Simulation summary

Experiment gives SiC (3-layer polytype, F-43m) a highest zone-centre phonon of 795 cm⁻¹ (Raman). 2H-carborundum in P63mc, no. 186 was studied in DFT (PBEsol) (remark: without LO-TO splitting), where its highest-frequency Γ mode without LO–TO splitting equals 826 cm^-1.

Within optB86b-vdW, FrTlIBr in P2/m, no. 10 is found to have a computed band gap of 2.79 eV.

MnAlSi in I4/mmm, no. 139 (in the MnGaSi lattice) was studied in MGGAC, where its density of states within about 0.2 eV of the Fermi energy equals 0.411 states/eV per atom.

Mg3Hg3S4Se2 in P3m1, no. 156 was studied in DFT (PBEsol), where its modulus of rigidity (Hill average) equals 15.01 GPa, its Hill-averaged Young's modulus equals 41.23 GPa, its elastic tensor component C11 equals 76.37 GPa, its elastic tensor component C12 equals 47.59 GPa, its elastic tensor component C13 equals 40.71 GPa and its elastic tensor component C33 equals 79.29 GPa.